First-principles data

When orthorhombic ordered Mg0.375Zn0.625O (space group Imm2) (biaxially strained by +1.5% in the (010) plane) is calculated with CHGNet 0.3.0+D3(BJ) (machine-learned potential), the strain energy is 2.756 meV/atom and the average of the two in-plane principal stresses (tension taken as positive) is 2.356 GPa.
We ran vdW-DF-cx on trigonal AgPt (space group P3m1) and found that its electronic DOS in a window of about ±0.2 eV centered on the Fermi energy is 0.683 states/eV per atom and its average Fermi velocity is 5.100 10⁵ m/s.
We ran PBE on an isolated sheet of MoSSe (under an in-plane biaxial strain of -1%) (remark: doubtful) and found that its IP is 5.99 eV.
When rhombohedral Ga2N7Y5 (space group R3m) is calculated with PET-OMat-S (machine-learned potential), the formation energy from the elements is -1.12 eV per atom.
We ran rSCAN on TlIn3Sb4 (space group P3m1) and found that its theoretical electronic band gap is 0.00 eV.
We ran LDA on rock-salt VN (space group Fm-3m) and found that its volume per atom is 8.3 Å3/atom. Experiment gives it a volume of 8.77 Å³/atom (diffraction).
When monoclinic O12Sr4TiV3 (space group C2/m) is calculated with r²SCAN, the magnetic moment per atom is 0.15 μB per atom.
When NaInSe2 (space group R-3m) is calculated with PBE, the formation energy from the elements is -0.80 eV per atom.